Within GGA-PBE, GeS12Si2Sn3 (P1) is found to have a density of 3.067 g/cm³, a mean distance to the nearest neighbour of 2.250 Å, a lattice constant a of 5.981 Å, a lattice constant b of 7.142 Å, a lattice constant c of 11.03 Å and a mean distance from the S site to its first shell of neighbours of 2.282 Å. Within GGA-PBEsol, a two-dimensional crystal of Ga2SbScSe2Te4 (remark: doubtful) is found to have a work function of 5.0 eV. Within r²SCAN+rVV10, MgPb2S2Se (P-3m1) (+3% biaxial strain parallel to (0001), zero out-of-plane strain) is found to have an energy relative to the unstrained cell of 17.25 meV/atom and a mean in-plane stress, positive in tension of 3.658 GPa. Within GGA-PBE, Fe3TeO6 (R3) (+0.75% uniaxial strain along [0001]) is found to have a density of states within about 0.2 eV of the Fermi level of 0.738 states/eV per atom, a spin polarisation near the Fermi level of -39.15 %, a largest spin moment on one atom of 3.650 μB, an energy relative to the unstrained cell of 0.229 meV/atom and a uniaxial stress, positive in tension of 0.724 GPa. Within GGA-PBEsol, Pb2HfTiO6 (P4mm) (remark: doubtful) is found to have a lattice constant c of 4.221 Å. Within MACE-MPA-0 (machine-learned potential), LuO6Sc2Y (Pm) is found to have a shear modulus (Hill average) of 60.30 GPa, a Young's modulus (Hill average) of 159.2 GPa, a Poisson's ratio (Hill average) of 0.320, a longitudinal speed of sound in a polycrystal of 6.433 km/s, a transverse speed of sound in a polycrystal of 3.311 km/s and an elastic Debye temperature of 462.7 K. matlockite-type BrFSr (under uniaxial strain of -3% in the [110] direction, other dimensions fixed) was studied in GGA-PBEsol (remark: doubtful), where its hole mass (harmonic mean over directions) equals 1.116 m_e. Al2CS (P3m1) (-2.4% (11-20) biaxial strain) was studied in PBEsol+D3, where its energy relative to the unstrained cell equals 12.68 meV/atom and its mean in-plane stress, positive in tension equals -5.692 GPa. Ir2NiPtSi4 (Pm) was studied in vdW-DF-C09, where its volume equals 14 Å³ per atom. Within LAK, strontium hafnium selenide (Pm-3m) is found to have an electron effective mass of 0.25 electron masses. Within PBE+D3(BJ), beta-gallium nitride is found to have a mean electronic relative permittivity of 6.106, a long-wavelength refractive index (mean over directions) of 2.471 and a birefringence (extraordinary less ordinary index) of 0.000. As measured, GaN (F-43m) has an electronic permittivity of 5.3 (zincblende, 300 K) and a refractive index of 2.5 (zincblende, at 413 nm). Within PET-OMAD-S (machine-learned potential), paraelectric lithium niobate (-1.5% (0001) biaxial strain) is found to have a volume of 10 Å³ per atom. As measured, unstrained LiNbO3 (R-3c) has a volume of 10.29 Å³/atom (diffraction). Within GGA-PBEsol, CaCd2 (P6/mmm) is found to have a formation energy of -0.3 eV per atom. Within GLLB-SC, Cs2TeSe2 (Cmc21) is found to have a hole mass (harmonic mean over directions) of 2.302 m_e. IrPdSi (P-62m) was studied in PET-OMat-S (machine-learned potential), where its elastic constant C44 equals 89.34 GPa, its Poisson's ratio (Hill average) equals 0.392, its longitudinal speed of sound in a polycrystal equals 4.701 km/s, its transverse speed of sound in a polycrystal equals 1.981 km/s and its elastic Debye temperature equals 273.8 K. chromium disilicide (P6_422) was studied in TPSS, where its volume equals 12 Å³ per atom. Measurements on CrSi2 (P6422) find a volume of 12.02 Å³/atom (diffraction). Within PBE0@PBE, gallium antimonate (P3_121) (at the lattice parameters of GaAsO4) is found to have a calculated smallest direct gap of 4.394 eV. Within GGA-PBE, GeHf2Si3Ti2 (Pm) is found to have a volume of 16 Å³ per atom. Within WC, Ag2AuIn3 (Amm2) is found to have a volume of 20 Å³ per atom. ordered AlAs0.5Sb0.5 (P3m1) was studied in r²SCAN, where its electron effective mass equals 0.13 electron masses. Within r²SCAN, gallium phosphate (I-4) is found to have a calculated band gap of 5.5 eV. In experiments on GaPO4 (P3121), the band gap is 7.1 eV. MnVC2 (P-6m2) was studied in LDA, where its volume equals 8 Å³ per atom. BiGe2LiO6 (P4/mmm) (at a pressure of 3 GPa) was studied in r²SCAN, where its volume equals 10 Å³ per atom. Within r²SCAN+rVV10, GeMoSi (I4mm) is found to have a density of states within about 0.2 eV of the Fermi level of 0.093 states/eV per atom.